Calculated properties

Calculations on AsTe [Fm-3m] with SCAN yield an energy of formation of 0.09 eV/atom.
With GGA-PBEsol, we obtain for ordered Mg0.4Zn0.4Cd0.2Se0.8Te0.2 [Cm] (Cm order with 50% unlike pairs) an energy relative to the Cm order with 47% unlike pairs of -1.157 meV/atom.
Calculations on M'-YTaO4 [P2/c] (+2.4% shear strain between [010] and [001]) with GGA-PBEsol yield a hole mass (harmonic mean over directions) of 1.836 m_e, an energy relative to the unstrained cell of 1.366 meV/atom and a shear stress of 1.506 GPa.
With PET-OMat-S (machine-learned potential), we obtain for intermetallic Cu3AuZn [C2/c] a volume of 13.6 Å³/atom.
With HSE06, we obtain for YTiNO2 [I2_12_12_1] a lattice constant a of 5.436 Å, a lattice constant b of 5.473 Å, a lattice constant c of 7.639 Å, a density of 5.342 g/cm³ and a mean distance to the nearest neighbour of 2.024 Å.
Calculations on the lithium lanthanum titanium oxide LiLaTi2O6 [Amm2] with GGA-PBEsol yield a calculated band gap of 2.34 eV.
Calculations on the niobium molybdenum selenide NbMoSe4 [Cmm2] with LDA yield a density of states within about 0.2 eV of the Fermi level of 0.615 states/eV per atom.
Calculations on Pb3Zn4S3Te4 [R3m] (on the lattice of Cd3Zn4S3Te4) with r²SCAN yield a mean distance to the nearest neighbour of 2.542 Å and a mean distance from the Pb site to its 4 nearest neighbours of 2.864 Å.
Calculations on Y3TiAl2O9 [P-3m1] with MACE-MPA-0 (machine-learned potential) yield an energy of formation of -3.28 eV/atom.
With LDA, we obtain for Ti3PtSi4 [Pm] (-0.75% uniaxial strain along [001]) a density of states within about 0.2 eV of the Fermi level of 0.635 states/eV per atom.
With GGA-PBEsol, we obtain for the rubidium manganese antimonide RbMnSb [P4/nmm] (on the lattice of RbMnBi) a density of states within about 0.2 eV of the Fermi level of 0.689 states/eV per atom, a spin polarisation near the Fermi level of -22.81 %, a largest spin moment on one atom of 3.871 μB, a magnetocrystalline anisotropy per volume (positive for an easy axis) of 0.270 MJ/m³ and an orbital moment of the most magnetic element of 0.051 μB. Experiment gives unstrained RbMnSb (P4/nmm) an ordered moment of 4.22 μB (for Mn, at 9.9 K, by neutron diffraction).
With MACE-MPA-0 (machine-learned potential), we obtain for Mg2ZrRu4Ge [P4/mmm] (remark: without LO-TO splitting) a top optical phonon of 305 cm-1.